DFT results

intermetallic MgVRu2 in P4/mmm, (110) face, 6.3 Å thick layer
functional: optB88-vdW
E_vac − EF: 4.28 eV

L12 TiAl3
functional: N12-SX
N(E) within ~0.4 eV of EF: 0.442 states/eV per atom

intermetallic CaPtAl in P4/nmm, strontium-on-calcium substitution (SrCa), substituted fraction x = 1/8
functional: DFT-PBEsol
substitution energy: 0.27 eV

LaSF in P6_3/mmc, neutral sulfur interstitial (S_i), supercell size: 24 atoms
functional: DFT-PBEsol
maximum atomic displacement in the host lattice: 0.788 Å

YHf5In8 in Cmmm, close pair
functional: DFT-r2SCAN
lattice parameter a: 14.37 Å
b lattice parameter: 14.72 Å
cell parameter along the c axis: 6.279 Å
shortest Y–Y distance: 3.139 Å

indium nickel oxide (InNiO3) in Pnma, (001) face, 5.1 Å thick layer
functional: DFT-HSE06
EA: 5.68 eV

CaNiPN in P4/nmm, (100) surface, 7.2 Å film
functional: PET-OMat-S (machine-learned potential)
surface energy per unit area: 1.17 J/m^2

Sc3AsTe in P2_1/m, (010) face, 5.9 Å thick layer
functional: DFT-r2SCAN
N(E) within ~0.2 eV of EF: 0.968 states/eV per atom

hafnium telluride (Hf3Te2) in I4/mmm, sulfur-on-tellurium substitution (STe), 10% S substitution
functional: r2SCAN+D3(BJ)
N(E) within ~0.4 eV of EF: 0.479 states/eV per atom

C15 GdNi2, yttrium-on-gadolinium substitution (YGd), substituted fraction x = 1/8
functional: DFT-PBEsol
N(E) within ~0.4 eV of EF: 0.699 states/eV per atom
electron spin polarization in an energy window around EF: -3.04 %
net spin magnetization integrated over the cell: 49.55 μ_B
max. atomic spin moment ms: 6.991 μ_B

CrB-type YGe, (110) face, 11.8 Å thick layer
functional: HSE12s+SOC
N(E) within ~0.2 eV of EF: 0.590 states/eV per atom

Mg7TiH16 in Fm-3m, neutral Mg interstitial, 24-atom cell
functional: mBEEF
N(E) within ~0.4 eV of EF: 0.072 states/eV per atom
net spin magnetization integrated over the cell: 0.137 μ_B
max. atomic spin moment ms: 0.194 μ_B

Cd4Hg3SeTe6 in P1
functional: DFT-HSE06
lattice parameter a: 4.608 Å
b lattice parameter: 10.27 Å
cell parameter along the c axis: 11.27 Å

LiBC in P63/mmc, Cd substituting for B, 1 in 18
functional: rSCAN
remark: doubtful: it includes the strain energy of another functional's geometry
substitution energy: 8.75 eV

copper manganese telluride (Cu4MnTe4) in I-42m
functional: DFT-PBEsol
incompressibility: 62 GPa

platinum sulfide (PtS2) in P6_3mc, two-dimensional (2D) nanosheet, 1 layer thick
functional: HSE06+D3(BJ)
EA: 4.33 eV

calcium magnesium sulfide (Ca5MgS6) in C2/m, (010) face, 17.7 Å thick layer
functional: DFT-PBEsol
surface energy per unit area: 0.98 J/m^2

gadolinium bismuth oxide (Gd3BiO7) in Cmcm, neutral gadolinium vacancy defect (VGd) (8-fold site), supercell size: 44 atoms
functional: DFT-PBEsol
average nearest-neighbor outward relaxation at the defect site: 0.293 Å
maximum atomic displacement in the host lattice: 0.401 Å

intermetallic Co2Ni3Pt5Cu6 in P1
functional: DFT-PBEsol
volume per atom: 12.4 Å^3/atom

barium niobium chromium oxide (Ba3Nb2CrO9) in P-3m1
functional: SevenNet-0 (machine-learned potential)
volume per atom: 14.0 Å^3/atom

TaSi in Pnma
functional: DFT-r2SCAN
lattice parameter a: 6.410 Å
b lattice parameter: 3.821 Å
cell parameter along the c axis: 4.951 Å
mass density: 11.45 g/cc
⟨dNN⟩: 2.493 Å
average distance between Ta and its 7 nearest neighbours: 2.637 Å

intermetallic Zr2Co3Al in P6_3/mmc, (10-10) face, 8.7 Å thick layer
functional: r2SCAN+rVV10
surface energy per unit area: 2.73 J/m^2

yttrium scandium indium nitride (YSc2InN) in P4/mmm, neutral interstitial hydrogen (H_i), supercell size: 30 atoms
functional: WC
N(E) within ~0.4 eV of EF: 0.464 states/eV per atom

intermetallic PdCuIn4 in P4/mmm
functional: DFT-HSE06
incompressibility: 72 GPa

VPt8 in I4/mmm
functional: MACE-MPA-0 (machine-learned potential)
E_form: -0.28 eV atom⁻¹

ScIn3Ti2Zn2N2 in Fmmm
functional: DFT-r2SCAN
E_form: -0.25 eV atom⁻¹

SrAg2GaSn in I4mm, neutral Ga-on-Ag antisite, 25-atom cell
functional: r2SCAN-L
N(E) within ~0.4 eV of EF: 0.390 states/eV per atom

Rb2LiAlF6 in P-3m1, In substituting for Al, 1 in 6
functional: DFT-PBEsol
substitution energy: 4.90 eV

Al7P3As4 in P1, neutral arsenic on the phosphorus site (AsP) (site 3 of 3), supercell size: 28 atoms
functional: DD-RSH-CAM
calculated largest gap near EF: 2.142 eV
calculated energy separation between the highest filled and lowest empty states: 2.142 eV

tantalum telluride (TaTe4) in C2/c, scandium-on-tantalum substitution (ScTa), substituted fraction x = 1/6
functional: DFT-PBEsol
lattice parameter a: 9.195 Å
b lattice parameter: 9.220 Å
cell parameter along the c axis: 6.837 Å
doped-site bond distance d_avg, averaged over the 8 nearest neighbours: 2.932 Å
ΔV_atom/V_atom: 0.793 %

Al7P2As5 in I-4m2, beryllium-on-aluminum substitution (BeAl) (site 2 of 4), substituted fraction x = 1/14
functional: r2SCAN+D3(BJ)-ATM+SOC
remark: doubtful: it includes the strain energy of another functional's geometry
substitution energy: 1.69 eV

Cu2SnS3 in Cmc21, (100) surface, 5.7 Å film
functional: MS1
E_vac − E_VBM: 5.40 eV
experimental value: Cu2SnS3 (Cc): ionisation energy 5.18 eV (powder, photoemission yield spectroscopy)